DFT results

Ni3Ag3Sn2 (space group Pm) | DFT (PBEsol) | volume per atom: 15.4 A^3/atom
orthorhombic Na4Fe3ZnAs4 (space group Pmm2) | PET-OMat-S (machine-learned potential) | volume per atom: 18.9 A^3/atom
Sn4Ge3Si3 (space group Imm2), +1.5% uniaxial strain along [001] | DFT (PBE) | volume per atom: 27.6 A^3/atom
monoclinic CuScCl2Br2 (space group Cm) | PET-MAD-S 1.6+D3(BJ) (machine-learned potential) | volume per atom: 24.1 A^3/atom
chalcopyrite MgSiN2 (space group I-42d) | revPBE | volume per atom: 11.0 A^3/atom
trigonal InGaNSb (space group P3m1) | DFT (PBEsol) | volume per atom: 20.0 A^3/atom
Ga3AlO6 (space group R3), +3% biaxial strain in the (0001) plane | PET-OMat-S (machine-learned potential) | volume per atom: 10.1 A^3/atom
In2NSb (space group P3m1) | DFT (PBE) | volume per atom: 24.9 A^3/atom
delta-AuSn, -3% (11-20) biaxial strain | DFT (PBEsol) | volume per atom: 22.0 A^3/atom; vs observed: unstrained AuSn (P63/mmc): volume 22.35 Å³/atom (diffraction)
hexagonal Na2MgSn (space group P63/mmc), uniaxial strain ε = +1% along [0001] | WC | volume per atom: 27.9 A^3/atom; vs observed: unstrained Na2MgSn (P63/mmc): volume 27.85 Å³/atom (293 K, diffraction)
chalcopyrite AgGaSe2 | PET-MAD-S 1.6+D3(BJ) (machine-learned potential) | volume per atom: 24.4 A^3/atom; vs observed: volume 24.42 Å³/atom (diffraction)
Sc2Pt8GaSb (space group R3m), at 6 GPa | DFT (PBEsol) | volume per atom: 16.8 A^3/atom
α-MnTe, ↑↓↑↓ spin stacking of (0001) planes | DFT (PBEsol) | volume per atom: 22.6 A^3/atom; vs observed: MnTe (P63/mmc): volume 25.20 Å³/atom (diffraction)
rhombohedral ZnSiSb2 (space group R3m) | MACE-MPA-0 (machine-learned potential) | volume per atom: 28.7 A^3/atom
tetragonal Ru2PtNi (space group P4mm) | DFT (PBEsol) | volume per atom: 13.1 A^3/atom
orthorhombic TiW (space group Cmmm), uniaxial strain ε = -3% along [010] | r2SCAN meta-GGA | volume per atom: 15.9 A^3/atom
trigonal Ba2SbNbS6 (space group P-3m1) | DFT (PBEsol) | volume per atom: 25.8 A^3/atom
trigonal WSiC2 (space group P3m1), -2.4% (0001) biaxial strain | DFT (PBEsol) | volume per atom: 11.1 A^3/atom
rutile TiO2, +3% (001) biaxial strain | Buckingham (force field) | volume per atom: 10.5 A^3/atom; vs observed: unstrained TiO2 (P42/mnm): volume 10.39 Å³/atom (diffraction)
EuAlGe (space group P-6m2) | r2SCAN meta-GGA | volume per atom: 23.5 A^3/atom
monoclinic SnSi3O8 (space group C2/m) | rigid-ion Morse (force field) | volume per atom: 9.2 A^3/atom
hcp Fe (space group P63/mmc) | DFT-LDA | volume per atom: 9.5 A^3/atom; vs observed: Fe (Im-3m): volume 11.73 Å³/atom (diffraction)
tetragonal LiAlHf2O6 (space group P4/mmm) | SevenNet-0 (machine-learned potential) | volume per atom: 13.1 A^3/atom
tetragonal YInN2 (space group P4/nmm) | DFT (PBEsol) | volume per atom: 13.5 A^3/atom